Computed values

* Zn₂SSe (space group P3m1), +0.75% biaxial strain parallel to (0001): r2SCAN meta-GGA electron effective mass m* 0.17 m0
* wurtzite BN: PBE+D3(BJ) formation energy from the elements -1.3 eV/atom; vs measured: formation enthalpy = -263.2 kJ/mol, or -1.364 eV/atom (powder, 298.15 K, fluorine bomb calorimetry)
* PbCuNi₂ (space group P3m1): revPBE density of states within about 0.4 eV of the Fermi energy 0.666 states/eV per atom
* MoTaN₂ (space group P3m1): PET-OMat-S (machine-learned potential) bulk modulus B_0 241 GPa
* InB₇N₈ (space group Cmm2): DFT-LDA electron effective mass m* 0.74 m0
* MgSiO₃ (space group Cm), +0.75% biaxial strain parallel to (100): DFT (PBEsol) unit-cell parameter a 12.01 Å, b lattice parameter 2.834 Å, c 6.032 Å, crystal density 3.372 g/cm3, average nearest-neighbor distance 1.747 Å, d_min(Mg–first shell) 1.825 Å; vs measured: unstrained MgSiO3 (enstatite, Pbca): density = 3.2 g/cm³ (approximate value)
* colquiriite AlCaLiF₆: DFT (PBE) formation energy from the elements -3.6 eV/atom
* WSb₂ (space group C2/m): DFT (PBEsol) calculated band gap 0.0 eV
* gamma-Ge₃N₄: DFT (PBEsol) formation energy from the elements -0.1 eV/atom; vs measured: Ge3N4 (phase not stated): formation enthalpy = -68.2 kJ/mol (298 K)
* kyanite (Al₂SiO₅) (space group P1̄): HSEsol calculated band gap 7.6 eV; vs measured: band gap = 9.4 eV (kyanite, 300 K, normal-incidence specular reflectance)
* RhMnLiO₄ (space group Imma): r2SCAN meta-GGA largest on-site spin moment 2.896 μ_B
* PbSnS₂ (space group Pmn2₁): SevenNet-0 (machine-learned potential) (remark: doubtful: it includes the strain energy of another functional's geometry) formation energy from the elements -0.5 eV/atom
* MoTaS₄ (space group P3̄m1): DFT-LDA density of states within about 0.4 eV of the Fermi energy 0.321 states/eV per atom
* Co₃Pd₃FeMn (space group P2/m): PET-OMat-S (machine-learned potential) average volume per atom 13 Å³ per atom
* WSnO₅ (space group Pmn2₁), -2% biaxial strain parallel to (001): DFT (PBE) unit-cell parameter a 3.740 Å, b lattice parameter 3.815 Å, c 13.98 Å, crystal density 6.366 g/cm3, average nearest-neighbor distance 1.891 Å, d_min(O–first shell) 1.783 Å
* CdPbTe₂ (space group R3m): DFT-LDA formation energy from the elements -0.2 eV/atom
* simple cubic Sn: WC (remark: doubtful) average electron speed at the Fermi level 13.30 10⁵ m/s
* Sc₅N₄P (space group C2/m), -1% axial strain in the [010] direction: LDA (VWN) calculated band gap 0.0 eV
* alpha-cristobalite SiO₂, -2% axial strain in the [001] direction: non-SCC DFTB (tight binding) (remark: without LO-TO splitting) highest optical phonon frequency at Γ 1171 1/cm; vs measured: unstrained SiO2 (P41212): highest zone-centre phonon = 1196 cm⁻¹ (powder, infrared spectroscopy)
* 6H-SiC, P63mc starting geometry: PBE+D4 calculated direct gap E_g,dir 3.124 eV; vs measured: SiC (3C, F-43m): smallest direct gap = 6.0 eV (298 K)
* TiSc₂SrO₆ (space group R32): r2SCAN meta-GGA (remark: doubtful) reciprocal of the direction-averaged inverse hole effective mass 1.649 m0
* demicheleite-(Br) (BiSBr) (space group Pnma), uniaxially strained by +2.25% along [010], zero transverse strain: DFT-LDA electron effective mass m* 0.37 m0
* Hf₆BSnSi (space group P6̄): BLYP average volume per atom 20 Å³ per atom
* PbSi3C4 (space group Pmm2): PBE+D3(BJ) electron effective mass m* 0.30 m0
* PtCo₄Fe₃ (space group Cmmm), -2.4% axial strain in the [001] direction: DFT (PBEsol) average volume per atom 12 Å³ per atom
* ZrMoSi4 (space group P2), -0.8% uniaxial strain along [001]: DFT-LDA average volume per atom 14 Å³ per atom
* Ge₂CO₂ (space group I4̄m2), +0.5% biaxial strain parallel to (001): PBE+D3 lowest Γ-point phonon frequency excluding acoustic modes (imaginary reported as negative) 168.4 1/cm
* Ni₂CoMn (space group Pmmm), -0.5% axial strain in the [100] direction: MEAM (force field) ΔE vs. the undeformed cell 0.185 meV per atom, uniaxial stress σ (positive in tension) -1.053 GPa
* Y₂Lu₄O₉ (space group R3): DFT (PBEsol) crystal density 8.872 g/cm3, average nearest-neighbor distance 2.215 Å, unit-cell parameter a 6.205 Å, c 17.20 Å, mean radius of the first coordination shell around the lutetium site 2.299 Å
* Ni₂₁V₂B₆ (space group Fm3̄m): DFT (PBE) average volume per atom 10 Å³ per atom
* L12 Cu₃Au, -0.8% biaxial strain parallel to (001): r2SCAN meta-GGA average volume per atom 13 Å³ per atom; vs measured: unstrained Cu3Au (Pm-3m): volume = 13.08 Å³/atom (diffraction)
* SnGeSi (space group Pm): PET-MAD-S 1.6 (machine-learned potential) formation energy from the elements 0.1 eV/atom